Computed values

| compound | space group | case | theory | remark | result | lab value |
|---|---|---|---|---|---|---|
| hexagonal Mn₆IrNi | P6̄m2, No. 187 | - | MACE-MPA-0 (machine-learned potential) | - | lowest q = 0 optical phonon frequency ν_opt (minus sign if imaginary) 95.07 cm-1 | - |
| gamma-titanium aluminide | - | - | DFT (PBEsol) | - | lowest q = 0 optical phonon frequency ν_opt (minus sign if imaginary) 271.5 cm-1 | - |
| trigonal FePtPd | P3m1, No. 156 | - | PET-OMat-S (machine-learned potential) | not the ground state | lowest q = 0 optical phonon frequency ν_opt (minus sign if imaginary) 68.82 cm-1 | - |
| tetragonal NaAlSi | P4/nmm, No. 129 | +1% biaxial strain in the (110) plane | PET-OMat-S (machine-learned potential) | - | lowest q = 0 optical phonon frequency ν_opt (minus sign if imaginary) 108.9 cm-1 | - |
| KNbO3 | Pm-3m | +2% biaxial strain in the (001) plane | PET-MAD-S 1.6+D3(BJ) (machine-learned potential) | - | lowest q = 0 optical phonon frequency ν_opt (minus sign if imaginary) -276.2 cm-1 | - |
| GeZrN2 | R-3m | - | optB88-vdW | - | lowest q = 0 optical phonon frequency ν_opt (minus sign if imaginary) -148.3 cm-1 | - |
| zirconium disulfide | - | ultrathin sheet, +2% biaxial strain in its plane | DFT (PBEsol) | - | lowest q = 0 optical phonon frequency ν_opt (minus sign if imaginary) 153.1 cm-1 | - |
| tetragonal Cs₂ClBr | P4/mmm, No. 123 | +3.6% biaxial strain in the (001) plane, other dimensions held | DFT (PBEsol) | - | lowest q = 0 optical phonon frequency ν_opt (minus sign if imaginary) 27.74 cm-1 | - |
| rhombohedral carbon dioxide | R32, No. 155 | - | PET-OMAD-S (machine-learned potential) | - | lowest q = 0 optical phonon frequency ν_opt (minus sign if imaginary) -228.0 cm-1 | - |
| orthorhombic TaNbCN | Pmm2, No. 25 | -1.2% biaxial strain in the (010) plane | PET-OMat-S (machine-learned potential) | - | lowest q = 0 optical phonon frequency ν_opt (minus sign if imaginary) 173.9 cm-1 | - |
| NiSi2 | Fm-3m | at 1.5 GPa | r2SCAN meta-GGA | - | lowest q = 0 optical phonon frequency ν_opt (minus sign if imaginary) 324.1 cm-1 | - |
| cubic lead fluoride | - | - | DFT-LDA | - | lowest q = 0 optical phonon frequency ν_opt (minus sign if imaginary) 125.6 cm-1; mean high-frequency relative permittivity 3.458; mean long-wavelength refractive index 1.859; signed birefringence (nε − nω) 0.000 | electronic permittivity = 2.9 (fluorite, approximate value), refractive index = 1.7722 (at 550 nm, 293 K) |
| tetragonal TiTaRu₂ | P4/mmm, No. 123 | +1% uniaxial strain along [001] | DFT (PBE) | - | lowest q = 0 optical phonon frequency ν_opt (minus sign if imaginary) 116.8 cm-1 | - |
| rhombohedral AgCuCl₂ | R3m, No. 160 | at 1.5 GPa | GFN1-xTB (tight binding) | - | lowest q = 0 optical phonon frequency ν_opt (minus sign if imaginary) 36.53 cm-1 | - |
| Sr2NCl | R-3m | -4.5% biaxial strain in the (0001) plane, other dimensions held | PET-MAD-S 1.6 (machine-learned potential) | - | lowest q = 0 optical phonon frequency ν_opt (minus sign if imaginary) 118.3 cm-1 | - |
| tetragonal Sc₅GaN₆ | P4/mmm, No. 123 | - | r2SCAN meta-GGA | - | lowest q = 0 optical phonon frequency ν_opt (minus sign if imaginary) -112.5 cm-1 | - |
| La4N2Te3 | Pnnm | - | SevenNet-l3i5 (machine-learned potential) | - | lowest q = 0 optical phonon frequency ν_opt (minus sign if imaginary) 31.80 cm-1 | - |
| marcasite-type osmium diantimonide | - | - | optB88-vdW | - | lowest q = 0 optical phonon frequency ν_opt (minus sign if imaginary) 90.54 cm-1 | - |
| YScGa2N4 | P2/m | - | PET-OMat-S (machine-learned potential) | - | lowest q = 0 optical phonon frequency ν_opt (minus sign if imaginary) 65.11 cm-1 | - |
| orthorhombic TiSn₃O₈ | Immm, No. 71 | -3% uniaxial strain along [100] | rigid-ion Morse (force field) | - | lowest q = 0 optical phonon frequency ν_opt (minus sign if imaginary) 136.7 cm-1 | - |
| tausonite (strontium titanate) | - | -0.5% uniaxial strain along [001] | rigid-ion Morse (force field) | - | lowest q = 0 optical phonon frequency ν_opt (minus sign if imaginary) 169.8 cm-1 | - |
| β1-PdZn | - | +0.8% uniaxial strain along [001] | DFT (PBE) | - | lowest q = 0 optical phonon frequency ν_opt (minus sign if imaginary) 144.8 cm-1 | - |
| InAl2N3 | P3m1 | +1% uniaxial strain along [11-20] | PET-OMat-S (machine-learned potential) | - | lowest q = 0 optical phonon frequency ν_opt (minus sign if imaginary) 112.9 cm-1 | - |
| rhombohedral AuCu₅Cl₆ | R3, No. 146 | - | PET-OMat-S (machine-learned potential) | - | lowest q = 0 optical phonon frequency ν_opt (minus sign if imaginary) -42.79 cm-1 | - |